First-principles data

orthorhombic Co5Ga2P (Pbam) by DFT (PBE) → volume 11.3 Å³ per atom
monoclinic Ir2Al9 (P21/c) by DFT (PBE) → volume 16.4 Å³ per atom [lab value: volume 16.23 Å³/atom (diffraction)]
monoclinic ScCu3In2O6 (C2/m) by DFT (PBEsol) → volume 13.3 Å³ per atom
TiPt2Se6 (P-3m1) by GFN1-xTB (tight binding) → volume 18.7 Å³ per atom
CdZnSi2O6 (R3), +4.5% biaxial strain in the (0001) plane by DFT (r2SCAN) → volume 10.4 Å³ per atom
monoclinic LiScTe4 (P21/c) by DFT (PBEsol) → volume 28.0 Å³ per atom
trigonal Al8P2As3Sb3 (P3m1) by MACE-MPA-0 (machine-learned potential) → volume 24.9 Å³ per atom
tetragonal GeSi6C7 (I-4m2) by MACE-MPA-0+D3(BJ) (machine-learned potential) → volume 10.6 Å³ per atom